compound, symmetry, system, functional, remark, mean atomic volume [Å^3/atom], measured
Hg2AsF, R-3m, at 10 GPa, PET-OMat-S (machine-learned potential), doubtful: it relaxed to a cell whose proportions differ from the given one's by over 8%, 17.3, -
Ti3TaSi3Ge, Pm, -, PET-OMat-S (machine-learned potential), -, 15.3, -
cubic perovskite KSnI3, Pm-3m, -, PBEsol, -, 46.3, -
TaScO4, Cmmm, -, r2SCAN, -, 11.9, -
TaMoS4, P-6m2, -1.2% biaxial strain in the (0001) plane, PBE+D3(BJ), -, 17.7, -
Bi4Te2Se, R-3m, +0.8% uniaxial strain along [1-100], PET-OMAD-S+D3(BJ) (machine-learned potential), -, 30.5, -
ordered Ga0.5Al0.5P, R3m, -, PBE, -, 20.9, -
wurtzite CuI, -, -, MS2, -, 26.8, volume = 28.51 Å³/atom (diffraction)